DFT results

| Compound | Symmetry | System | Functional | Remark | Result | expt. |
|---|---|---|---|---|---|---|
| ordered Pt2Ge0.5Si0.5 | P4/mmm, tetragonal | - | r²SCAN | - | calculated band gap with spin-orbit coupling 0.00 eV | - |
| Na3NiGa2O6 | C2/m | - | r2SCAN+U | - | electrons per atom (filled shells, O 2p) 5.1; band centre from the valence band top (filled shells, O 2p) -2.68 eV | - |
| C10H6Br2 | Pnma, orthorhombic | - | r2SCAN+rVV10 | - | field gradient Vzz (Br) 74.4 ×10²¹ V/m²; field gradient's asymmetry (Br) 0.06; quadrupole coupling size (Br) 556 MHz; highest NQR line (Br) 278 MHz | - |
| CuMnO6Ta | P42nm, tetragonal | - | r2SCAN+U | - | nearest neighbours (Mn–O) 1.88 Å; nearest neighbours (Ta–O) 1.95 Å; nearest neighbours (Cu–O) 1.97 Å | - |
| La2Mg2Ru | I4/mmm, tetragonal | - | r²SCAN | - | field gradient Vzz (La) -6.51 ×10²¹ V/m²; field gradient's asymmetry (La) 0.00; quadrupole coupling size (La) 32.4 MHz; highest NQR line (La) 6.94 MHz; field gradient Vzz (Mg) 0.31 ×10²¹ V/m²; field gradient's asymmetry (Mg) 0.00 | - |
| α-Cl2Pd | - | - | r2SCAN+rVV10 | - | gap slope with pressure -26.4 meV/GPa; calculated gap slope with log volume 0.45 eV; calculated least direct gap slope with log volume 0.75 eV; hydrostatic bulk modulus 17.2 GPa | - |
| Rb3HClF | P21/m | - | r2SCAN+rVV10 | - | electrons per atom (filled shells, Rb 4p) 6.0; band centre from the valence band top (filled shells, Rb 4p) -10.13 eV; electrons per atom (filled shells, H 1s) 1.6; band centre from the valence band top (filled shells, H 1s) -0.16 eV; electrons per atom (filled shells, Cl 3p) 5.8; band centre from the valence band top (filled shells, Cl 3p) -2.47 eV | - |
| Ca6CuN | C2/m, monoclinic | - | r2SCAN+rVV10 | - | wavelength (dip in reflectance) 430 nm; reflectance (dip in reflectance) 27 % | - |
| CuP2YZn | P3m1, trigonal | - | r²SCAN | - | electron density of states mass 1.1 m_e; effective density of conduction states at 300 K 2.9e+19 per cm³; distance to the next conduction band 1.70 eV; hole mass 0.27 m_e; hole density of states mass 0.51 m_e; effective density of valence states at 300 K 9.1e+18 per cm³ | - |
| BaIn2Ir4Sn4 | I-42m, tetragonal | - | r²SCAN | - | quadrupole coupling size (In) 414 MHz; highest NQR line (In) 67.1 MHz; field gradient Vzz (Sn) -30.5 ×10²¹ V/m²; field gradient's asymmetry (Sn) 0.11 | - |
| alpha-BMo | - | - | r²SCAN | - | bulk modulus 326 GPa | bulk modulus = 311 GPa (powder, angle-dispersive X-ray diffraction in a diamond anvil cell) |
| perovskite DyNiO3 | Pnma, orthorhombic | - | HSE06 | 4f moments left out | sizes of the largest moments within atomic spheres (Ni) 1.10 μB | - |
| MgSeO4 | I-4 | - | r²SCAN | - | electron mass (in the ab plane) 0.69 m_e; electron mass (along c) 0.65 m_e | - |
| TiTaV4 | F-43m | - | r²SCAN | - | volume 14.8 Å³ per atom | - |
| H6Mg2Na2Ni | Pnma, orthorhombic | - | HSE06 | - | calculated band gap 2.60 eV | - |
| Bi2O7Si2 | C2/m, monoclinic | - | r2SCAN shifted to the HSE06 gap + spin-orbit coupling | - | refractive index at long wavelengths 2.02; electronic permittivity 4.10; refractive index at 589 nm 2.09; birefringence at long wavelengths 0.100; birefringence at 589 nm 0.107; Abbe number 22 | - |
| Na3PaS4 | Cmmm, orthorhombic | - | r²SCAN | - | formation energy -1.67 eV per atom | - |
| C10H16Ag2Br4N4 | P21/c, monoclinic | - | r2SCAN+rVV10 | - | mean Bader basin volume (Ag) 23.0 Å³; mean Bader basin volume (C) 9.9 Å³; mean Bader basin volume (N) 11.2 Å³; mean Bader basin volume (H) 5.8 Å³; mean Bader basin volume (Br) 37.0 Å³ | - |
| LaSc2Zn | P4/mmm | - | r²SCAN | - | magnetic moment 0.00 μB per atom | - |
| CsCuScS3 | Cmcm | - | r²SCAN | - | states at the Fermi level per eV per atom of its element (Cu 3d) 0.90; states at the Fermi level per eV per atom of its element (Sc 3d) 0.10; states at the Fermi level per eV per atom of its element (S 3p) 0.62 | - |
| F2HgIRb | P21/m, monoclinic | - | r2SCAN+rVV10 | - | calculated least direct gap 2.58 eV; calculated band gap with spin-orbit coupling 2.27 eV | - |
| Ba2Mg6Zn3 | P-62m, hexagonal | - | r²SCAN | - | plasma frequency 3.79 eV; rms Fermi velocity 4.14 ×10⁵ m/s; resistivity times mean free path 16.6 ×10⁻¹⁶ Ω m²; lowest plasma frequency 3.11 eV; highest plasma frequency 4.88 eV; resistivity times mean free path along best axis 9.89 ×10⁻¹⁶ Ω m² | - |
| CaIn2Pt3 | P6/mmm, hexagonal | - | r²SCAN | - | field gradient Vzz (Ca) 0.57 ×10²¹ V/m²; field gradient's asymmetry (Ca) 0.00; quadrupole coupling size (Ca) 0.566 MHz; highest NQR line (Ca) 0.121 MHz; field gradient Vzz (In) -14.2 ×10²¹ V/m²; field gradient's asymmetry (In) 0.00 | - |
| Pd5SiZn | P4/mmm, tetragonal | - | r²SCAN | - | nearest neighbours (Pd–Si) 2.43 Å; nearest neighbours (Pd–Pd) 2.76 Å; nearest neighbours (Pd–Zn) 2.76 Å | - |
| AgAlTeSe | I212121 | - | r2SCAN + spin-orbit coupling | - | valence split off energy 0.46 eV; valence spin splitting 24 meV; valence spin splitting coefficient α 0.38 eV Å; conduction spin splitting 0.00 meV | - |
| AgMg2O6W | P1, triclinic | - | r²SCAN | - | sizes of spin moments (with spin-orbit coupling, Ag) 0.40 μB; net spin moment (with spin-orbit coupling) 0.99 μB per formula unit | - |
| AlCeSi2 | P-3m1, trigonal | - | r²SCAN | - | electrons per atom (filled shells, Ce 5d) 2.4; band centre from the Fermi level (filled shells, Ce 5d) -2.69 eV; electrons per atom (filled shells, Ce 4f) 1.1; band centre from the Fermi level (filled shells, Ce 4f) -0.43 eV; electrons per atom (filled shells, Al 3p) 1.9; band centre from the Fermi level (filled shells, Al 3p) -4.77 eV | - |
| Nb4SnB2As | P-6m2 | - | r²SCAN | - | formation energy -0.65 eV per atom | - |
| CuPd9Sn2 | P4/mmm, tetragonal | 119Sn Mössbauer resonance | r²SCAN | - | isomer shift against CaSnO3 or SnO2 (Sn) 1.60 mm/s; quadrupole splitting (Sn) 0.13 mm/s; field gradient Vzz (Sn) -1.62 ×10²¹ V/m²; field gradient's asymmetry (Sn) 0.00 | - |
| K3NpTe6Y2 | C2/m, monoclinic | - | r2SCAN+rVV10 | - | magnetic moment 0.33 μB per atom | - |
| Pt5SbY | P4/mmm, tetragonal | - | r²SCAN | - | unscreened plasma energy of free electrons 2.86 eV; least unscreened plasma energy over polarisations 2.59 eV; lowest plasmon 12.46 eV; sunlight absorbed by an opaque piece 40 %; daylight through a 10 nm film 12 %; width of hyperbolic range 0.00 eV | - |
| Co3Ni2O8 | P-1, triclinic | - | HSE06 | - | calculated least direct gap 0.42 eV | - |